Calculated properties

According to SevenNet-l3i5 (machine-learned potential), Cu₂ScN₂I in I4̄m2 (remark: without LO-TO splitting) has an ω_max(Γ) of 498 cm⁻¹.

According to Stillinger-Weber (force field), Cd₂HgZn₃Se₆ in P3m1 has an elastic stiffness c44 of 21.65 GPa.

According to PBE, LiAgF₂ in I4̄2d has an a of 5.174 Å, a mass density of 4.552 g cm⁻³, a mean nearest-neighbour (NN) spacing of 2.004 Å and a shortest distance between silver and a neighbouring atom of 2.384 Å.

According to r2SCAN+rVV10, Pd3IrPt2Ge3 in Pm (+1.5% biaxial strain in the (010) plane) has a DOS near EF (about ±0.2 eV) of 0.325 states/eV per atom.

According to SCAN, Pb2HfTiO6 in P4mm (remark: doubtful: it includes the strain energy of another functional's geometry) has a total-energy difference E − E_P4/mmm of -35.95 meV/atom.

At the revPBE level, NiRu in P4/mmm shows a lowest zone-center optical phonon frequency (negative if imaginary) of 172.4 cm⁻¹.

At the r2SCAN level, ordered CuIn₀.₂₅Ga₀.₇₅O₂ in P3̄m1 shows a calculated direct gap Eg,dir of 1.619 eV.

At the rigid-ion Morse (force field) level, Ba₂TiSnO₆ in P4/mmm (+1.5% biaxial strain in the (001) plane) shows a ΔE vs. the undeformed cell of 4.572 meV/atom and an avg. in-plane stress (+ = tension) of 3.546 GPa.

At the PBEsol level, ordered Nb₀.₅Ta₀.₅C in R3m shows a mass density of 8.963 g cm⁻³, a mean nearest-neighbour (NN) spacing of 2.074 Å, an a of 3.391 Å, a lattice constant c of 16.62 Å and an average of the 4 shortest interatomic distances from the Ta site of 2.075 Å.

According to r2SCAN, ZrSi in Fm3̄m has an atomic volume of 20 Å³ per atom. In experiments on ZrSi (Cmcm), the volume is 17.49 Å³/atom (diffraction).

At the WC level, ordered Si₀.₅Sn₀.₅ in Fm3̄m (+1.5% biaxial strain in the (001) plane) shows an atomic volume of 22 Å³ per atom.

At the PET-MAD-S 1.6 (machine-learned potential) level, 4H-Au (started as P63/mmc) shows an atomic volume of 18 Å³ per atom. When Au (Fm-3m) is measured, the volume is 16.88 Å³/atom (293 K, diffraction).